Computed values

compound & space group & expt. & functional & remark & result \\
\hline
Ba2CaWO6 & Fm-3m & Ba2CaWO6 (I4/m): band gap 3.6 eV (powder, diffuse reflectance) & HSE06 hybrid DFT & - & calculated direct band gap 4.32 eV \\
RbEuP$_{2}$O$_{7}$ & No. 160 & - & the Hubbard-I limit (on PBEsol, with multiplets scaled to measurement) & - & rare-earth valence (Hubbard-I) 3; E$_{CT}$ (VB → 4f) 3.44 eV \\
ZrFeSi & No. 62 & - & r2SCAN meta-GGA & - & maximum on-site magnetic moment 2.35 μB; μ_0M_s 0.51 T; spin polarization ratio at the Fermi energy (absolute value) 45 %; energy advantage of parallel spin alignment over the best alternative arrangement 26 meV per magnetic atom \\
ScIrGa & Pnma & - & r2SCAN meta-GGA & - & elastic shear modulus 36.3 GPa; Young modulus 101 GPa \\
NaMn$_{2}$AlO$_{6}$ & No. 146 & - & r2SCAN meta-GGA & - & magnetic moment 0.00 μB per atom \\
Nb5IrB2 & I4/mcm & - & DFT (PBE) & - & theoretical density 9.55 g/cm^3; energy relative to competing phases 127 meV per atom; atomisation energy per atom 7.34 eV atom⁻¹; electronic density of states at the Fermi level N(E$_{F}$) 0.70 per eV per atom \\
Sr$_{2}$(ClO$_{4}$)$_{4}$·5H$_{2}$O & No. 5 & - & an optimally tuned hybrid (PBE-based, with a spin-orbit correction) & - & calculated difference between the minimum direct gap and the fundamental gap with the optimally tuned hybrid functional 0.04 eV \\
Eu$_{2}$YAgSe$_{4}$ & No. 139 & - & r2SCAN meta-GGA & the magnetic order is undecided & maximum on-site magnetic moment 6.80 μB; μ_0M_s 0.77 T; spin polarization ratio at the Fermi energy (absolute value) 96 %; energy advantage of parallel spin alignment over the best alternative arrangement 0.0 meV per magnetic atom \\
Os$_{2}$ZrSn & No. 225 & - & r2SCAN meta-GGA & - & theoretical density 14.46 g/cm^3; energy relative to competing phases 56 meV per atom; atomisation energy per atom 6.58 eV atom⁻¹ \\
CuInGeSe$_{4}$ & No. 82 & - & HSE06+D3 & - & magnetic moment 0.00 μB per atom \\
LiPd$_{2}$F$_{6}$ & No. 102 & - & r2SCAN meta-GGA & - & formation energy -1.82 eV atom⁻¹ \\
Li$_{3}$Ir$_{2}$Si$_{6}$ & No. 156 & - & r2SCAN meta-GGA & - & Fermi-level density of states projected onto silicon p orbitals 0.202 per eV per atom of any kind \\
Sr$_{2}$GdOsO$_{6}$ & No. 12 & - & a search for the first reaction (r2SCAN), in part estimated by learned potentials & - & first-step gravimetric CO$_{2}$ capacity 11.1 % \\
BeIF & Cmc21 & - & HSE06+D3 & - & calculated direct band gap 6.13 eV; theoretical density 3.88 g/cm^3; energy relative to competing phases 28 meV per atom \\
NiVF6 & R-3 & - & r2SCAN+rVV10 & - & formation energy -2.84 eV atom⁻¹ \\
BAsO$_{3}$ & No. 43 & - & r2SCAN meta-GGA & - & formation energy -1.84 eV atom⁻¹ \\
LiAlS$_{2}$ & No. 26 & - & HSEsol & - & magnetic moment 0.00 μB per atom \\
Rb$_{4}$BaS$_{3}$ & No. 63 & - & r2SCAN+rVV10 & - & formation energy -1.37 eV atom⁻¹ \\
CrBS3 & R-3c & - & DFT (PBE) & - & formation energy -0.45 eV atom⁻¹ \\
RbBrO3 & R3m & - & G0W0@r2SCAN, before the exciton & - & one-shot GW bandgap before subtracting the exciton binding energy 7.02 eV \\
PaFe$_{2}$P$_{2}$ & No. 139 & - & r2SCAN meta-GGA & - & energy relative to competing phases -22 meV per atom; electronic density of states at the Fermi level N(E$_{F}$) 0.50 per eV per atom \\
BiCuS2 & P-3m1 & BiCuS2 (emplectite, Pnma): density 6.38 g/cm³ & r2SCAN meta-GGA & - & theoretical density 6.30 g/cm^3; energy relative to competing phases 45 meV per atom; atomisation energy per atom 3.34 eV atom⁻¹ \\
LiBa$_{4}$AsSe$_{3}$ & No. 156 & - & HSE06 hybrid DFT & - & calculated direct band gap 2.19 eV \\
K$_{2}$BaHgSb$_{2}$ & No. 26 & - & r2SCAN+rVV10 & - & theoretical density 5.20 g/cm^3; energy relative to competing phases -11 meV per atom; atomisation energy per atom 2.49 eV atom⁻¹ \\